First-principles data

| Crystal | Symmetry | Case | Theory | Remark | Result | experiment |
|---|---|---|---|---|---|---|
| SrMg2Sb2 (20-21) surface | P-3m1 | - | r²SCAN+rVV10 | - | surface energy γ 0.7 J/m² | - |
| Ga2SiTe | I-42d | - | DD-RSH-CAM with spin-orbit coupling | - | offset of the lowest direct gap above the band gap calculated with DD-RSH-CAM 0.11 eV | - |
| CaLa2Sb2 | I4/mmm | (110) surface | the study of a molecule's splitting in DFT (r²SCAN, on a path from the gas that only a learned potential relaxed) | on (110) | r²SCAN barrier height E_b for dissociative chemisorption of gaseous H2O 0.00 eV | - |
| wolframite-type MnMoO4 | - | - | r²SCANh | - | mean atomic volume 11 Å3/atom | MnMoO4 (C2/m): volume = 14.23 Å³/atom (diffraction) |
| Ta3Ga2N (310) surface | P4132 | - | PBEsol | - | surface energy γ 2.2 J/m² | - |
| CaMgGe | Pnma | - | G0W0 with spin-orbit coupling | - | theoretical energy gap 0.5 eV | - |
| Ba2GeSe4 (011) surface | P21/m | - | r²SCAN+rVV10 | - | surface energy γ 0.4 J/m² | - |
| Sr2AuSb | Fm-3m | - | QSGW | - | theoretical energy gap 1.2 eV | - |
| Cu20O8(AsO4)7(SO4) | P1 | - | r²SCAN+U | - | mean atomic volume 12 Å3/atom | - |
| L12 YAl3 (210) surface | Pm-3m | - | r2SCAN | - | surface energy γ 1.2 J/m² | - |
| AgAuCl4 | C2/c | - | r²SCAN+D4 | without LO-TO splitting | highest Γ-point phonon frequency 348 cm⁻¹ | - |
| hexagonal BiPO4 | P3121 | - | HSE06 | - | theoretical smallest valence-to-conduction band separation at the same k-point 5.87 eV | - |
| MgZr2In3 | Cmmm | - | r2SCAN | - | ΔH_f -0.4 eV/atom | - |
| antifluorite Na2S | - | - | r2SCAN | - | magnetization M 0.0 μB per atom | - |
| Ca5P8 | C2/m | - | the study of doping limits (r²SCAN, against HSE06's band edges) | - | CBM energy minus n-type Fermi-level pinning energy -0.232 eV; VBM-referenced Fermi energy at the hole-doping limit -0.08 eV | - |
| MgSnAsP | I212121 | - | r2SCAN | - | electronic contribution to the dielectric constant from r2SCAN 8.70 | - |
| CsSbS2 (100) surface | P21/c | - | r2SCAN | - | ionisation energy 4.9 eV | - |
| Mg4ZnO5 | C2/m | - | HSE06 | - | HSE06 Fermi surface complexity factor for electrons 1; HSE06 electron effective mass along the lightest direction 0.35 m_0; largest principal electron effective mass (HSE06) 0.36 m_0; assured electron complexity factor (HSE06) 1; assured conduction-band density of states effective mass at the HSE06 level 0.35 m_0; HSE06 minimum same-k energy spacing from the lowest conduction band to the next near the conduction band minimum (up to 5 eV) 4.22 eV | - |
| Fe7Co2 (0001) surface | P-3m1 | - | r2SCAN | - | surface energy γ 2.8 J/m² | - |
| MgHgSi2P4 | I-4 | - | r2SCAN | - | bulk modulus 82 GPa | - |
| AgHg2GaSe4 | I-4 | (110) surface | r²SCAN+rVV10 | - | surface energy γ 0.4 J/m² | - |
| Tl3V5O14 | P31m | (0001) surface | r2SCAN | - | surface energy γ 0.2 J/m² | - |
| orthorhombic SnWO4 | - | - | QSGW | - | minimum vertical gap E_g,dir in qsGW 3.02 eV | SnWO4 (β, cubic, P213): band gap = 2.6 eV |
| PrFe4B4 (100) surface | P42/n | - | r2SCAN | - | surface energy γ 2.0 J/m² | - |
| Nd3CuGe2 | Pnma | - | r2SCAN | - | formation energy E_f of the most favorable swap defect between two different elements 1.27 eV | - |
| BaAuGa (401) surface | P213 | - | r²SCAN+rVV10 | - | surface energy γ 0.9 J/m² | - |
| L10 MnIr | P4/mmm | - | r2SCAN | - | bulk modulus 225 GPa | - |
| GdGaO3 | Pnma | interstitial F | r2SCAN | with the framework broken | binding energy of an extra fluorine atom to the host lattice -0.86 eV | - |
| RhGeTe4 | C2/m | - | r²SCAN+D4 | - | mass density 7.41 g cm⁻³; formation energy ΔE_cp relative to the most competing phases 36 meV per atom; electronic DOS g(E_F) 0.44 per eV per atom | - |
| wurtz-kesterite Li2ZnSnSe4 (010) surface | - | - | r2SCAN | - | surface energy γ 0.3 J/m² | - |
| Li2CdSiTe4 | I-42m | - | HSE06+D3 | - | theoretical energy gap 2.2 eV | - |
| Mg3SeS2 | Cc | - | r2SCAN | - | bulk modulus 56 GPa | - |